Computed values

PBE gives Tm2Pt in Pnma a volume of 24.1 Å³ per atom. r2SCAN gives Lu2HgF8 in C2/m a volume of 12.3 Å³ per atom. r2SCAN predicts that tetragonal Ba2RhH5 in I4mm has a volume of 16.2 Å³ per atom. PBE predicts that orthorhombic CoAsS in Pmn21 has a volume of 14.9 Å³ per atom. When CoAsS (Pca21) is measured, the volume is 14.49 Å³/atom (diffraction). r2SCAN+U predicts that rhombohedral MgFeO3 in R3 has a volume of 9.8 Å³ per atom. PBE gives monoclinic Ta2Ir7B in Cm a volume of 14.3 Å³ per atom. r2SCAN predicts that rhombohedral NaBH4 in R3 has a volume of 10.5 Å³ per atom. r2SCAN predicts that tetragonal LiMg2OsH5 in P4/nmm has a volume of 8.7 Å³ per atom. r2SCAN+rVV10 predicts that hexagonal RbCoCl3 in P63/mmc has a volume of 24.4 Å³ per atom. r2SCAN gives tetragonal Mn5Co8Ge3 in I4/mmm a volume of 11.5 Å³ per atom. r2SCAN predicts that orthorhombic Li3TaO4 in Pmn21 has a volume of 11.2 Å³ per atom. When Li3TaO4 (C2/c) is measured, the volume is 9.39 Å³/atom (diffraction). PBE0 predicts that rhombohedral MgHfO3 in R3c has a volume of 11.4 Å³ per atom. r2SCAN gives cubic Sr2Ru2O7 in Fd-3m a volume of 12.9 Å³ per atom. r2SCAN predicts that monoclinic NaCaC2N in Cm has a volume of 13.6 Å³ per atom. r2SCAN+rVV10 predicts that orthorhombic Cs2O in Pnma has a volume of 30.4 Å³ per atom. As measured, Cs2O (R-3m) has a volume of 33.10 Å³/atom (diffraction). PBE predicts that ScGeTe in P4/nmm has a volume of 22.4 Å³ per atom. r2SCAN+U predicts that tetragonal SrLa2FeCrO7 in P42nm has a volume of 13.0 Å³ per atom. r2SCAN predicts that tetragonal Sr2MgWO6 in I4/m has a volume of 12.4 Å³ per atom. HSE06 gives tetragonal CaTiO3 in P4/mbm a volume of 11.1 Å³ per atom. In experiments on CaTiO3 (Pnma), the volume is 11.18 Å³/atom (diffraction). r2SCANh gives NaLiMgSe2 in P3m1 a volume of 22.2 Å³ per atom. r2SCAN+U gives orthorhombic Fr2CoO3 in Cmcm a volume of 23.6 Å³ per atom. r2SCAN+rVV10 predicts that monoclinic Li2Mn3Te4 in C2/m has a volume of 27.1 Å³ per atom. r2SCAN+rVV10 predicts that orthorhombic Cs2SnO3 in Cmc21 has a volume of 24.9 Å³ per atom. HSE06 gives orthorhombic Tm2S3 in Pnma a volume of 20.6 Å³ per atom. When Tm2S3 (R-3c) is measured, the volume is 24.11 Å³/atom (diffraction).